MACE-MPA-0 (machine-learned potential) gives Pt2Si (Fm-3m) a V/N of 15.6 Å³ per atom. Measurements on Pt2Si (I4/mmm) find a volume of 15.49 Å³/atom (diffraction). PET-OMat-S (machine-learned potential) gives cubic K₂TlGaBr₆ (Fm-3m) a V/N of 36.9 Å³ per atom. PET-OMat-S (machine-learned potential) predicts that Y2Pd8GaAl (Cmmm) has a V/N of 17.8 Å³ per atom. PBEsol predicts that tetragonal TiMo₃Co₈ (P-4m2) has a V/N of 11.6 Å³ per atom. SevenNet-0 (machine-learned potential) predicts that orthorhombic InGa₂PSb₂ (Imm2) (under uniaxial strain of +1.6% in the [100] direction) has a V/N of 28.8 Å³ per atom. PW91 predicts that trigonal Hf₄Mo₂CN₅ (P-3m1) has a V/N of 11.4 Å³ per atom. PBE gives willemite-II Si₃N₄ (I-43d) (under uniaxial strain of +1.6% in the [001] direction) a V/N of 9.8 Å³ per atom. Experiment gives unstrained Si3N4 (P63/m) a volume of 10.39 Å³/atom (150 K, diffraction). LDA predicts that AuGaTe2 (P3m1) (+2% biaxial strain in the (0001) plane) has a V/N of 30.2 Å³ per atom. MACE-MPA-0+D3(BJ) (machine-learned potential) predicts that trigonal ordered MoS₀.₇₅Se₁.₂₅ (P3m1) (+1.6% equibiaxial strain in (0001)) has a V/N of 19.8 Å³ per atom. PBE gives In4PAs3 (Cmm2) (+2.4% biaxial strain in the (100) plane) a V/N of 29.7 Å³ per atom. PBE predicts that cubic ordered CsCd₀.₅Hg₀.₅Cl₃ (Fm-3m) has a V/N of 30.9 Å³ per atom. PBE predicts that trigonal AgCo₂ (P-3m1) has a V/N of 13.3 Å³ per atom. MACE-MPA-0 (machine-learned potential) gives hexagonal FeNiGe (P6₃/mmc) a V/N of 12.2 Å³ per atom. r2SCAN predicts that orthorhombic YNbO₄ (Cmmm) has a V/N of 13.3 Å³ per atom. In experiments on YNbO4 (C2/c), the volume is 12.36 Å³/atom (diffraction). PBEsol gives trigonal Mg₂SiO₄ (P-3m1) (P-3m1 symmetry prior to optimization) a V/N of 10.5 Å³ per atom. In experiments on Mg2SiO4 (Pnma), the volume is 10.37 Å³/atom (diffraction). PET-MAD-S 1.6 (machine-learned potential) predicts that monoclinic B₈N₇P (Cm) (under uniaxial strain of +1.6% in the [100] direction) has a V/N of 6.6 Å³ per atom. SevenNet-l3i5 (machine-learned potential) gives Li2MnV3O8 (R3m) a V/N of 10.9 Å³ per atom. PBE+D3(BJ) predicts that monoclinic HfSnS₃Se (Cm) (-2% equibiaxial strain in (001)) has a V/N of 22.4 Å³ per atom. PBE gives tetragonal HfO₂ (P4₂/nmc) (pressure: 20 GPa) a V/N of 10.3 Å³ per atom. In the lab, HfO2 (P21/c) at ambient pressure shows a volume of 11.53 Å³/atom (diffraction). PBEsol gives monoclinic InAlO₃ (C2/m) (under uniaxial strain of +3% in the [001] direction) a V/N of 12.0 Å³ per atom. r2SCAN predicts that Ti3Ag (Pm-3m) has a V/N of 17.0 Å³ per atom. Experimentally, Ti3Ag (P4/mmm) has a volume of 17.31 Å³/atom (diffraction). SevenNet-0 (machine-learned potential) gives trigonal MgLi₂SiO₄ (P-3m1) a V/N of 11.0 Å³ per atom. In the lab, MgLi2SiO4 (P21/c) shows a volume of 10.51 Å³/atom (diffraction). PBEsol predicts that tetragonal In₂Al₅N₇ (I-4m2) has a V/N of 11.8 Å³ per atom. r2SCAN predicts that LiInSe2 (P4/mmm) has a V/N of 21.4 Å³ per atom. r2SCAN gives B2 ZnY (Pm-3m) a V/N of 22.7 Å³ per atom. In the lab, ZnY (Pm-3m) shows a volume of 22.56 Å³/atom (diffraction). PBEsol predicts that trigonal Cd₃Hg₃S₃TeSe₂ (P31m) has a V/N of 27.8 Å³ per atom. rigid-ion Morse (force field) predicts that alpha-PbO2-type SnO₂ has a V/N of 11.8 Å³ per atom. Experimentally, SnO2 (P42/mnm) has a volume of 11.91 Å³/atom (diffraction). LDA predicts that orthorhombic TiF₂Br₂ (Cmmm) has a V/N of 22.8 Å³ per atom. LDA gives trigonal GeBi₄Te₇ (P-3m1) (pressure: 6 GPa) a V/N of 28.6 Å³ per atom. PBEsol gives 6H-SiC (P6₃mc) (+2.4% equibiaxial strain in (11-20)) a V/N of 10.8 Å³ per atom. In experiments on unstrained SiC (6-layer polytype, P63mc), the volume is 10.36 Å³/atom (diffraction). SevenNet-0 (machine-learned potential) predicts that Mg4CdZnO6 (P-3m1) has a V/N of 10.4 Å³ per atom. PBEsol predicts that tetragonal ordered Sn₀.₅Si₀.₅C (P-4m2) has a V/N of 12.9 Å³ per atom.